Simulation summary

| Compound | Space group | lab value | Theory | Atomic volume [Å³ per atom] |
|---|---|---|---|---|
| NaMg2GaS4 | I-42m | - | DFT-r2SCAN | 23 |
| LaPt3 | R-3m | LaPt3 (Pm-3m): volume 16.91 Å³/atom (diffraction) | DFT-PBE | 20 |
| half-Heusler HfNiSn | F-43m | volume 18.76 Å³/atom (diffraction) | DFT-PBE | 19 |
| TaI4Br | Pmmn | - | r2SCAN+D4 | 46 |